Computed values

| formula | symmetry | case | theory | remark | result | measured |
|---|---|---|---|---|---|---|
| monoclinic MoTiZr2Si8 | #3 | +2% strain applied along the [100] axis | LAK | - | calculated bandgap 0.00 eV | - |
| monoclinic MgGeO3 | #8 | at the lattice parameters of MgSiO3 | DFT (PBE) | - | ⟨d_NN⟩ 1.817 Å; mean first-shell distance ⟨R⟩ for the Ge site 1.835 Å | - |
| rutile MgF2 | - | - | DFT (PBEsol) | doubtful | volume per atom 11.0 Å^3/atom | volume = 10.87 Å³/atom (diffraction) |
| ordered MoS0.5Se1.5 | - | 2D sheet | HSE06@PBE | - | calculated bandgap 2.11 eV | - |
| cubic Al2IrLi | #225 | at the lattice parameters of LiIrGa2 | DFT (PBEsol) | - | ⟨d_NN⟩ 2.612 Å; average nearest-neighbor distance at the 8-coordinate Al site 2.612 Å | - |
| tetragonal MoGeSi | #107 | (001) plane strained biaxially by +3%, remaining dimensions unchanged | DFT (PBEsol) | - | calculated bandgap 0.00 eV | - |
| orthorhombic WTa | #65 | - | PET-OMat-S (machine-learned potential) | - | VRH shear modulus G 71.03 GPa; Young's modulus E in the Hill approximation 193.7 GPa; Poisson's ratio ν_H in the Hill approximation 0.363; longitudinal sound speed in the polycrystalline material 4.320 km s⁻¹; transverse wave speed c_T in a polycrystalline solid 2.001 km s⁻¹; θ_D^el 260.6 K | - |
| monoclinic MnCrCdO4 | #15 | [100], [010] shear strain component = +5.4% | DFT (PBEsol) | - | largest on-site spin moment 3.555 μB; E(ε) − E(0) 6.326 meV per atom; shear component of the stress tensor 3.299 GPa | - |
| trigonal Al2BP3 | #156 | at the lattice parameters of Ga2BP3 | r2SCAN meta-GGA | - | electron effective mass m* 0.35 mₑ | - |
| orthorhombic ordered Mg0.875Hg0.125Se0.75Te0.25 | #38 | - | DFT-LDA | - | formation energy per atom -1.01 eV per atom | - |
| tetragonal Ga3Ni12Hf | #123 | (001) plane strained biaxially by +2%, remaining dimensions unchanged | DFT (PBE) | doubtful | DOS near E_F (about ±0.4 eV) 0.799 states/eV per atom | - |
| Pb2Zn3SiCl18 | - | 2D sheet | PBEsol+D3(BJ) | - | calculated bandgap 1.30 eV | - |
| tetragonal NiCs2O2 | #139 | - | MACE-MPA-0 (machine-learned potential) | - | bulk modulus B 24 GPa | - |
| orthorhombic ordered Ge0.25Si0.75O2 | #71 | under 8 GPa pressure | DFT (PBEsol) | - | longest O–neighbour distance in the first coordination sphere 1.858 Å; volume change -2.730 % | - |
| anti-CdI2-type Ti2O | #164 | under 4 GPa pressure | PET-OMat-S (machine-learned potential) | - | volume per atom 12.0 Å^3/atom | - |
| tetragonal CoSnPF | #123 | - | LDA+U | - | DOS near E_F (about ±0.2 eV) 0.207 states/eV per atom; ⟨v_F⟩ 8.931 10⁵ m/s; spin polarization near E_F -33.95 %; largest on-site spin moment 1.909 μB | - |
| orthorhombic Al8CuNi6Pt | #47 | - | DFT-LDA | - | unit cell dimension a 2.864 Å; b-axis length 5.724 Å; c lattice constant 11.62 Å; D_calc 7.204 g/cm3; ⟨d_NN⟩ 2.471 Å; smallest first-neighbour distance of nickel 2.443 Å | - |
| tetragonal In3Te2S | #139 | under 6 GPa pressure | DFT (PBEsol) | - | DOS near E_F (about ±0.2 eV) 0.394 states/eV per atom | - |
| tetragonal ordered Nb0.5Ta0.5C | #123 | at the lattice parameters of HfTaC2 | r2SCAN meta-GGA | - | lowest zone-center optical phonon frequency (negative if imaginary) 165.8 cm-1 | - |
| rhombohedral ScInO3 | #161 | - | DFT (PBE) | - | static dielectric constant ε_0 17.7 | - |
| cubic TiPbO3 | #221 | at the lattice parameters of PbZrO3 | DFT (PBEsol) | doubtful | directional harmonic mean hole mass ⟨1/m_h*⟩⁻¹ 1.697 mₑ | - |
| 4H-Ge | - | (0001)-plane biaxial strain: +2.4% | TPSS | without LO-TO splitting | highest optical phonon frequency at Γ 275 cm-1 | unstrained Ge (Fd-3m): highest zone-centre phonon = 301 cm⁻¹ (Raman spectroscopy) |
| WMoSeSTe2 | P3m1 | -0.8% uniaxial strain along [11-20] | rev-vdW-DF2 | - | unit cell dimension a 3.380 Å; c lattice constant 13.34 Å; D_calc 8.171 g/cm3; ⟨d_NN⟩ 2.569 Å; smallest first-neighbour distance of molybdenum 2.437 Å; longest Mo–neighbour distance in the first coordination sphere 2.729 Å | - |
| monoclinic PdTi7Si8 | #6 | - | r2SCAN meta-GGA | - | DOS near E_F (about ±0.4 eV) 0.526 states/eV per atom | - |